DFT results

formula, symmetry, case, method, remark, result, lab value
Dy2CuAu, Fm-3m, -, PET-OMat-S (machine-learned potential), -, lowest optical phonon at the zone centre (negative if imaginary) 59.43 cm⁻¹, -
Ta4W, No. 166, uniaxially strained by -3% along [11-20], SOGGA, doubtful, energy relative to the unstrained cell 10.30 meV/atom, -
Be3Mg5S6Se2, No. 156, -, PBEsol, -, volume 20.0 Å³ per atom, -
In2Ga2P3As, P3m1, -, r²SCAN, -, volume 23.6 Å³ per atom, -
Ta2PdSb3, No. 115, fixed Zr2PdSb3 cell, OFR2, -, computed band gap 0.00 eV, -
anti-ThCr2Si2-type La2BiO2, -, +3.38% [001]/[100] shear strain, HSE06, without LO-TO splitting, top optical phonon 440 cm⁻¹, -
Sr2GaSn, No. 38, -, r²SCAN, -, volume 33.0 Å³ per atom, -
Cs3NbSeTe3, No. 160, -, WC, doubtful: it includes the strain energy of another functional's geometry, energy of formation -0.85 eV per atom, -
MgO2, No. 205, under biaxial strain of -3% in the (001) plane, AM05, -, computed band gap 3.77 eV, "MgO2 (Pa-3): optical gap 4.41 eV (nanostructure, UV-Vis absorption)"
Zn2GeSiSbP3, No. 1, -, r²SCAN, -, energy of formation -0.22 eV per atom, -
In2GaN3, P-3m1, -, PBEsol0, -, computed smallest direct gap 2.335 eV, -
HfRh4Zn2Ga, No. 123, -, SCAN, -, energy of formation -0.83 eV per atom, -
Lu2S3, No. 62, -, rVV10, -, volume 20.8 Å³ per atom, -
Ga2AsSb, No. 115, under biaxial strain of +1.5% in the (001) plane, MVS, -, computed band gap 1.38 eV, "unstrained GaAs0.5Sb0.5 (alloy, F-43m): band gap 0.81 eV"
Ru3Ni2, No. 65, -, HSE06, -, volume 12.2 Å³ per atom, -
VRuIrGa, F-43m, -, PBEsol+SOC, -, "density of states within about 0.2 eV of the Fermi level 1.038 states/eV per atom; largest spin moment on one atom 0.918 μB; largest orbital moment on one atom, in size 0.031 μB", -
MgNi2Zn3, P6/mmm, -, r2SCAN+rVV10, -, density of states within about 0.2 eV of the Fermi level 0.396 states/eV per atom, -
CuInSiTe4, No. 82, -, v2-sregTM, doubtful, mean electron mass 0.27 electron masses, -
Au2CaSiSe2Te2, No. 5, -, rev-vdW-DF2, doubtful: the cell's symmetry or starting geometry may have kept it from a lower structure, volume 26.8 Å³ per atom, -
HfZrO4, Cmmm, +1.5% biaxial strain in the (100) plane, WC, -, computed band gap 3.54 eV, -
TlTeH, No. 2, -, r2SCAN+rVV10, doubtful: the result may have an error that comes from the set-up or the analysis, lowest optical phonon at the zone centre (negative if imaginary) -78.68 cm⁻¹, -
KAlSeTe, No. 24, uniaxially strained by +1.2% along [010], MACE-MPA-0 (machine-learned potential), -, volume 33.3 Å³ per atom, -
NaLiS, P4/nmm, -, PBEsol, -, volume 17.2 Å³ per atom, -
Ga3AlP2N2, No. 6, -, TM, -, computed band gap 0.31 eV, -
Ti2InC, No. 194, -, PBEsol+DMFT, -, largest lasting moment of a d shell in the paramagnet 0.098 μB; largest instantaneous moment of a d shell 1.558 μB; mass enhancement of the quasiparticles 1.113, -
ZrTiSi, I4/mmm, -, r²SCAN, -, resistivity at 300 K 38.8 μΩ cm, -
Zn2Pb2BiAsSb2, P1, -, HSE06, -, energy of formation 0.00 eV per atom, -
BaCa, No. 194, -, r²SCAN, -, "density of states within about 0.2 eV of the Fermi level 1.213 states/eV per atom; mean Fermi velocity 2.592 10⁵ m/s; Drude plasma energy (mean over directions) 2.158 eV; Drude plasma energy (in the basal plane) 2.236 eV; Drude plasma energy (along c) 1.993 eV; resistivity times mean free path, ρλ (mean over directions) 36.48 10⁻¹⁶ Ω m²", -
Cu2HgGeTe2SSe, No. 8, uniaxially strained by +1.2% along [001], HSE06, doubtful, computed band gap 0.51 eV, -
HfRuPdGa, No. 119, -, PET-OMat-S (machine-learned potential), -, volume 15.9 Å³ per atom, -
rutile SnO2, No. 136, +1.2% [001]/[110] shear strain, HISS, -, computed band gap 4.39 eV, "unstrained SnO2 (rutile, P42/mnm): band gap 3.6 eV (single crystal)"
Cu2InGaW4O16, No. 5, -, MACE-MPA-0 (machine-learned potential), -, transverse speed of sound in a polycrystal 2.257 km/s; elastic Debye temperature 331.4 K, -